Calculated properties

PBE+U run on Ta2MnMg2O8 (C2/c, #15) finished: cell parameter a = 19.45 Å, lattice parameter b = 6.034 Å, lattice constant c = 5.222 Å, β angle of the conventional unit cell = 90.50 degrees
optB88-vdW run on MoHfP2 (Imm2, #44), -3.6% uniaxial strain along [100] finished: D(E_F) = 0.170 states/eV per atom, ⟨v_F⟩ = 3.141 10⁵ m/s
GGA-PBEsol run on Hg2MgSTe2 (Imm2) (remark: without LO-TO splitting) finished: highest optical phonon frequency at Γ = 323 cm^-1
GGA-PBEsol run on Suzuki-type CdNa6Cl8 (remark: doubtful: it includes the strain energy of another functional's geometry) finished: ΔE_f = -1.70 eV per atom
Stillinger-Weber (force field) run on ordered MoSe1.5S0.5, sheet finished: in-plane ⟨Y_2D⟩ = 99.55 N/m
GGA-PBEsol run on Sr2Mn2O5 (Pbam), spins ferromagnetic finished: largest on-site spin moment = 3.483 Bohr magnetons [measured: Sr2Mn2O5 (Pbam): ordered moment = 3.44 μB (for Mn, 20 K, neutron powder diffraction)]
GFN1-xTB (tight binding) run on GeSi2 (I-4m2, #119), -1% biaxial strain in the (001) plane (remark: without LO-TO splitting) finished: highest optical phonon frequency at Γ = 441 cm^-1
GGA-PBE run on Bi3Sb5 (Cm, #8), Cm order with 58% unlike pairs finished: atomic volume = 34.0 Å3/atom
GGA-PBEsol run on L12 Pt3Ag (Pm-3m), +0.5% biaxial strain in the (110) plane finished: calculated bandgap energy = 0.00 eV
MACE-MPA-0 (machine-learned potential) run on Ni3Ag3Sn2 (Pmm2), +1.6% uniaxial strain along [001] finished: atomic volume = 16.2 Å3/atom
GGA-PBE run on AlCo2La2As (P4mm, #99), +1% biaxial strain in the (001) plane finished: cell parameter a = 4.256 Å, lattice constant c = 7.036 Å, calculated density = 6.482 g/cm^3, ⟨d_NN⟩ = 2.639 Å, minimum distance from As to its nearest neighbors = 2.445 Å, longest As–X distance (X = first-shell neighbor) = 2.445 Å
HSE06@PBE run on hafnium(IV) oxide (HfO2) (P42/nmc, #137), -2.4% biaxial strain in the (001) plane finished: calculated bandgap energy = 6.41 eV [measured: HfO2 (phase not stated): band gap = 6.0 eV (gate oxide)]
GGA-PBE run on B2 AuMg (Pm-3m, #221), at 8 GPa finished: atomic volume = 16.7 Å3/atom [measured: AuMg (Pm-3m) at ambient pressure: volume = 17.48 Å³/atom (diffraction)]
GGA-PBE run on Ni4Mn4NbAs4 (I4/m, #87) finished: ΔE_f = -0.22 eV per atom
PET-OMAD-S (machine-learned potential) run on WTl2Cl6 (Fm-3m, #225) finished: polycrystalline longitudinal sound velocity = 2.264 km s⁻¹, v_t (polycrystal) = 1.150 km s⁻¹, θ_D^el = 131.0 K
GGA-PBE run on ordered Al0.5Ga0.5P (P3m1, #156), -2% biaxial strain in the (0001) plane finished: CBM effective mass = 0.29 m₀
GGA-PBE run on PbZnS2 (I4/mcm) (remark: without LO-TO splitting) finished: highest optical phonon frequency at Γ = 301 cm^-1
DFT-LDA run on BiCsO3 (Pm-3m, #221), -1.6% uniaxial strain along [001] (remark: doubtful) finished: density of states within about 0.2 eV of the Fermi energy = 0.661 states/eV per atom
AM05 run on SiTeO4 (Cmmm) finished: calculated lowest direct bandgap = 0.967 eV
TPSS run on AlPN2 (R3m, #160) (remark: doubtful) finished: CBM effective mass = 0.50 m₀
GGA-PBEsol run on B2 RhTi (Pm-3m, #221) (remark: doubtful) finished: ⟨v_F⟩ = 3.240 10⁵ m/s
PW91 run on MoHfCN (P-6, #174), at 4 GPa finished: density of states within about 0.4 eV of the Fermi energy = 0.315 states/eV per atom
GGA-PBEsol run on Hf2SiN3 (C2/m, #12) finished: atomic volume = 10.3 Å3/atom
GGA-PBEsol run on ThCoSn4 (Cmcm), on the lattice of ThCoGa4 finished: density of states within about 0.4 eV of the Fermi energy = 0.495 states/eV per atom
GGA-PBEsol run on ordered Ga0.875Al0.125N (P3m1, #156), +2% biaxial strain in the (0001) plane, other dimensions held finished: E_strain = 12.56 meV atom⁻¹, avg. in-plane stress (+ = tension) = 8.744 GPa
PET-MAD-S 1.6 (machine-learned potential) run on Ni2GeSi (P21) (remark: doubtful: it relaxed to a cell whose proportions differ from the given one's by over 8%) finished: atomic volume = 12.3 Å3/atom
GGA-PBEsol run on TiWRu2 (P4/mmm) finished: elastic stiffness constant C13 = 215.5 GPa, elastic stiffness constant C33 = 398.5 GPa, elastic stiffness constant C44 = 121.8 GPa
PET-OMat-S (machine-learned potential) run on Nb6TaN7 (R-3, #148) finished: ΔE_f = -0.94 eV per atom
GFN1-xTB (tight binding) run on Ga2InAs3 (Imm2, #44), +1% biaxial strain in the (010) plane, other dimensions held (remark: without LO-TO splitting) finished: highest optical phonon frequency at Γ = 244 cm^-1
GGA-PBE run on V2Ti5C2N5 (R3m, #160), -3% biaxial strain in the (0001) plane finished: calculated bandgap energy = 0.00 eV
PET-MAD-S 1.6 (machine-learned potential) run on AlAuI4 (R-3m, #166) (remark: doubtful: it includes the strain energy of another functional's geometry) finished: ΔE_f = -0.35 eV per atom
GGA-PBEsol run on RuSi2 (Fm-3m, #225), on the lattice of CoSi2 (remark: without LO-TO splitting) finished: highest optical phonon frequency at Γ = 397 cm^-1